Calculated properties

## cubic O3 Sb1 Tl1 (P2<sub>1</sub>3, no. 198)
hybrid DFT (HSE06) results
theoretical energy band gap: 1.59 eV

## Na4Al3Ge3O12(OH) (R3c)
hybrid DFT (HSE06) results
theoretical energy band gap: 5.35 eV

## Ta2Fe3Ge2 (R3m)
TASK results
theoretical energy band gap: 0.99 eV

## bytízite (Cu<sub>3</sub>SbSe<sub>3</sub>)
HSE06+D3 results
theoretical energy band gap: 1.36 eV
measured: band gap = 0.95 eV (powder, 295 K, optical absorption edge)

## Cu3AuAl4O8 (R-3m)
hybrid DFT (HSE06) results
theoretical energy band gap: 3.14 eV

## Ba2Pa2Hf2SbN6 (I4/mmm)
r²SCAN+rVV10 results
theoretical energy band gap: 0.00 eV

## K2Cu2HfTe4 (C2/m)
hybrid DFT (HSE06) results
theoretical energy band gap: 0.11 eV

## hexagonal Gd2 O3 (P6<sub>3</sub>mc, no. 186)
hybrid DFT (HSE06) results
theoretical energy band gap: 5.32 eV
measured: Gd2 O3 (bixbyite, Ia-3): band gap = 5.3 eV

## monoclinic Rb4 Sn2 Te7 (C2/c, no. 15)
hybrid DFT (HSE06) results
theoretical energy band gap: 1.84 eV

## monoclinic As1 In1 O6 Sr2 (P2<sub>1</sub>/c, no. 14)
DFT (r2SCAN) results
theoretical energy band gap: 1.92 eV

## monoclinic Ga31 Mo1 Sb16 Sn8 Te8 (Cm, no. 8)
r²SCAN+rVV10 results
theoretical energy band gap: 0.16 eV

## B-Nb2O5 (C2/c)
hybrid DFT (HSE06) results
theoretical energy band gap: 4.02 eV
measured: Nb2O5 (U3O8 type): band gap = 3.3 eV

## trigonal Ca4 O9 Ta2 (P-3c1, no. 165)
G0W0 with spin-orbit coupling results
theoretical energy band gap: 6.99 eV

## tetragonal Ca1 Se2 Sn1 (I4<sub>1</sub>/amd, no. 141)
hybrid DFT (HSE06) results
theoretical energy band gap: 0.53 eV

## hexagonal Cs1 In5 Ni3 (P6/mmm, no. 191)
r²SCAN+rVV10 results
theoretical energy band gap: 0.00 eV

## cubic Cd26 Ra1 S27 (Fm-3m, no. 225)
r²SCANh results
theoretical energy band gap: 1.60 eV

## CaZnO2 (Pnma)
r²SCANh results
theoretical energy band gap: 3.56 eV

## orthorhombic La1 Na1 O6 Ti2 (Pmn2<sub>1</sub>, no. 31)
DD-RSH-CAM with spin-orbit coupling results
theoretical energy band gap: 4.62 eV

## monoclinic Co1 Li2 O3 (C2/m, no. 12)
r²SCANh results
theoretical energy band gap: 2.00 eV

## orthorhombic O6 Pd3 Zn1 (Cmmm, no. 65)
DFT (r2SCAN) results
theoretical energy band gap: 0.29 eV

## monoclinic Bi1 In1 Li4 O6 (P2/c, no. 13)
an optimally tuned hybrid with spin-orbit coupling results
theoretical energy band gap: 2.88 eV

## cubic Bi4 Cu3 La3 (I-43d, no. 220)
hybrid DFT (HSE06) results
theoretical energy band gap: 0.52 eV

## AgZn7Ta16O48 (Cm)
r²SCANh results
theoretical energy band gap: 1.89 eV

## AgMg8Ni15O24 (Cm)
r²SCAN+U results
theoretical energy band gap: 0.31 eV

## HgCdTeS (R3m)
HSE06+D3 results
theoretical energy band gap: 0.37 eV

## tetragonal Mg1 P2 Si5 (P-4m2, no. 115)
hybrid DFT (HSE06) results
theoretical energy band gap: 0.88 eV

## monoclinic Al5 Lu5 Mg1 O18 Si1 (Cm, no. 8)
hybrid DFT (HSE06) results
theoretical energy band gap: 5.15 eV

## monoclinic Cl2 P3 Zn1 (P2, no. 3)
hybrid DFT (HSE06) results
theoretical energy band gap: 2.62 eV

## hexagonal Be1 N2 W1 (P6<sub>3</sub>mc, no. 186)
DD-r²SCANH with spin-orbit coupling results
theoretical energy band gap: 1.77 eV

## tetragonal Ca3 Co8 Ga1 Ge7 K1 Sr1 (P4/nmm, no. 129)
r²SCAN+rVV10 results
theoretical energy band gap: 0.00 eV

## orthorhombic Mo2 Na2 O7 (Cmce, no. 64)
hybrid DFT (HSE06) results
theoretical energy band gap: 4.58 eV

## triclinic Bi16 O49 Si11 Ti1 (P1, no. 1)
hybrid DFT (HSE06) results
theoretical energy band gap: 5.10 eV